DFT results

According to HSE06 hybrid DFT, SbGa3NAs3 [Pm] has a volume of 21.0 A^3/atom. At the HSE06 hybrid DFT level, MgGeN2 [I-42d] (-1.2% biaxial strain in the (110) plane) shows a calculated electronic band gap of 4.07 eV. In the lab, MgGeN2 (Pna21) shows a band gap of 4.28 eV (film, optical transmittance). According to GGA-PBEsol, ordered Zn0.5Hg0.5O [C2/c] (remark: doubtful) has a static dielectric constant of 15.1. At the DFT-LDA level, Ru7Al2 [P-3m1] (at the lattice parameters of Fe7Al2) shows a net magnetization of 0.00 μ_B/atom. According to HSE06 hybrid DFT, MgCd3Hg2S6 [P3m1] (+1.6% strain applied along the [11-20] axis) has a calculated lowest direct band-gap energy E_dir of 1.318 eV, an energy relative to the unstrained structure of 1.043 meV per atom and a stress along the uniaxial loading direction (positive for tension) of 0.833 GPa. At the RS-DDH level, CaTiN2 [Pmmn] shows a calculated electronic band gap of 1.45 eV. At the AM05 level, Cs2Ag2ZnHgSe4 [C222] shows a max. Γ phonon freq. (computed cell) of 187.2 cm-1. At the HISS+SOC level, PtAu3 [C2/m] (biaxially strained by +1.2% in the (001) plane) shows a calculated electronic band gap of 0.00 eV. According to EV93, NaPtPO4 [I4/mcm] has an average high-frequency dielectric constant of 3.164, a mean long-wavelength refractive index of 1.779 and a Δn (n_e − n_o) of 0.561. According to r2SCAN meta-GGA, ScRuPtSn [I-4m2] has a heat of formation of -0.77 eV per atom. At the PBEsol+D3(BJ) level, AlPOTe2Se [P1] shows an electron band mass of 0.81 m_0. At the r2SCAN meta-GGA level, potassium hydrosulfide (KHS) [P21/m] (biaxially strained by -1.2% in the (001) plane) shows a volume of 22.7 A^3/atom. At the DFT-LDA level, rhombohedral LaAlO3 [R-3c] (+2.25% shear strain between [1-100] and [11-20]) shows a calculated electronic band gap of 3.55 eV. As measured, unstrained LaAlO3 (perovskite, R-3c) has a band gap of 5.6 eV. According to PBEsol+D3(BJ), CsBeCl3 [Cmc21] has an electron band mass of 0.43 m_0. According to HSE06 hybrid DFT, MgLi5 [P-62m] has a lowest optical-branch frequency at the BZ center (negative for an imaginary mode) of 125.0 cm-1. At the SevenNet-l3i5 (machine-learned potential) level, VTiCN [R3m] (remark: without LO-TO splitting) shows a top zone-centre optical mode of 648 cm-1. At the AM05 level, Li3NbO4 [I-42m] shows a volume of 11.6 A^3/atom. Measurements on Li3NbO4 (C2/m) find a volume of 9.48 Å³/atom (300 K, diffraction). According to vdW-DF2, Ru7Al [P-6m2] has a volume of 14.8 A^3/atom. According to HSE06 hybrid DFT, Sc3Pd2Ga3Si [P-62m] (remark: doubtful) has a density of electronic states g(E) within roughly 0.2 eV on either side of the Fermi level of 0.231 states/eV per atom. According to r2SCAN meta-GGA, LaGe5 [Immm] (+1.5% biaxial strain in the (100) plane) has a unit-cell edge length a of 3.943 Å, a b of 6.427 Å, a length of lattice vector c of 10.23 Å, a mass per unit volume of 6.433 g/cm³, a mean NN distance of 2.707 Å and a smallest first-neighbour distance of lanthanum of 3.214 Å. Experimentally, LaGe5 (Immm) has a = 4.029, b = 6.307, c = 9.978 Å (single crystal, single-crystal X-ray diffraction, on the paper's own axes). At the HSE06 hybrid DFT level, InAlGa2Sb4 [I-4] (remark: doubtful: it includes the strain energy of another functional's geometry) shows an E_mix (ref. InAl3Sb4 and InGa3Sb4, both I-42m) of 0.725 meV per atom. At the r2SCAN meta-GGA level, Ag2CdGeSe3Te [Cm] (biaxially strained by -0.8% in the (010) plane) (remark: without LO-TO splitting) shows a top zone-centre optical mode of 263 cm-1. At the AM05 level, InGa3P2Sb2 [Pm] shows a density of electronic states g(E) within roughly 0.2 eV on either side of the Fermi level of 0.036 states/eV per atom. At the M06-2X level, Y2ScInN4 [P4/mmm] (remark: doubtful) shows a calculated electronic band gap of 3.92 eV. According to SevenNet-0 (machine-learned potential), InGa3P3Sb [R3m] (+0.5% biaxial strain in the (0001) plane) has a lowest optical-branch frequency at the BZ center (negative for an imaginary mode) of 37.25 cm-1. At the GGA-PBEsol level, FePtCoNi5 [P4/mmm] shows an elastic tensor component C13 of 186.1 GPa, an elastic tensor component C33 of 317.6 GPa, an elastic tensor component C44 of 146.6 GPa, a highest spin magnetic moment among all atomic sites of 2.848 μ_B, a Poisson's ratio ν_H in the Hill approximation of 0.298 and a longitudinal wave speed c_L in a polycrystal of 5.772 km/s. According to PET-OMat-S (machine-learned potential), NbTiSi [P-62m] has a heat of formation of -0.69 eV per atom. According to r2SCAN-L, WVS3Se [P3m1] (remark: doubtful: it includes the strain energy of another functional's geometry) has a heat of formation of -0.88 eV per atom. According to MS-PBEl, hcp Ru [P63/mmc] (-1% uniaxial strain along [1-100]) has a volume of 13.4 A^3/atom. Experimentally, unstrained Ru (P63/mmc) has a volume of 13.57 Å³/atom (diffraction). At the r2SCAN meta-GGA level, KInO2 [R3m] shows a volume of 14.6 A^3/atom. According to HSE06 hybrid DFT, LuCoIrGe2 [I-4m2] (+0.75% biaxial strain in the (001) plane) (remark: without LO-TO splitting) has a top zone-centre optical mode of 306 cm-1. According to GGA-PBEsol, Ga5N4Sb [I-4m2] (remark: doubtful) has a density of electronic states g(E) within roughly 0.2 eV on either side of the Fermi level of 0.222 states/eV per atom.